crystal, space group, system, method, remark, result, lab value
double perovskite AlO6Sr2Ta, -, -, r2SCAN, -, static εr 23.2, "static permittivity = 11.78 (cubic, ordered)"
Au3Fe, Pmmn, on the lattice of TaAu3, PBEsol+DMFT, -, largest long-lived d-shell local moment in the paramagnetic state 2.850 μB; maximum instantaneous local moment of a d shell 2.923 μB, -
Al4CoIrNi2, Pmmm, -, LDA, -, "near-Fermi-level density of states (DOS, window half-width ≈ 0.2 eV) 0.448 states/eV per atom", -
InO8ScW2, P-3m1, -, MGGAC, doubtful, hole effective mass (harmonic mean over directions) 4.463 m_0, -
Cl4Rb2Zn, I4/mmm, -, rSCAN, doubtful: it includes the strain energy of another functional's geometry, enthalpy of formation -1.86 eV atom⁻¹, -
Hf4MoPd, P4/mmm, -, r2SCAN, -, calculated density 13.18 g cm⁻³; mean nearest-neighbour distance 2.859 Å; lattice constant a 3.347 Å; c-axis length 10.31 Å; average Hf-site bond length (14 nearest neighbors) 3.131 Å, -
Al4RuTi, Amm2, -, HISS, -, theoretical energy gap 0.00 eV, -
YLuAl2O6, R-3, on the lattice of YScAl2O6, DD-RSH-CAM, -, theoretical energy gap 8.36 eV, -
Mo6Ta2W, P-31m, -, PBEsol, -, incompressibility 270 GPa, -
Ga2Ge2LaY, P-3m1, -, PET-OMat-S (machine-learned potential), doubtful: this method may have relaxed the cell to another structure than the given one, elastic tensor component C44 54.02 GPa, -
Mg3Ti4, P6/mmm, -, rMS-RPBEl, -, atomic volume 19.2 Å^3/atom, -
Cd2MgSe4Zn, Cm, -, PBEsol, doubtful, static εr 9.7, -
GeIrMoSi, P4mm, -, HSE06, -, atomic volume 13.8 Å^3/atom, -
AgO2Sr, P4/mmm, -, r2SCAN, without LO-TO splitting, highest-frequency Γ mode without LO–TO splitting 561 1/cm, -
A15 Ta3Si, Pm-3n, -, PBEsol, -, atomic volume 16.3 Å^3/atom, -
post-perovskite GeMgO3, Cmcm, +2.25% uniaxial strain along [010], HLE17, -, theoretical minimum vertical band gap 3.189 eV, "unstrained GeMgO3 (Pbca): optical gap = 5.68 eV (polycrystal, 295 K, diffuse reflectance)"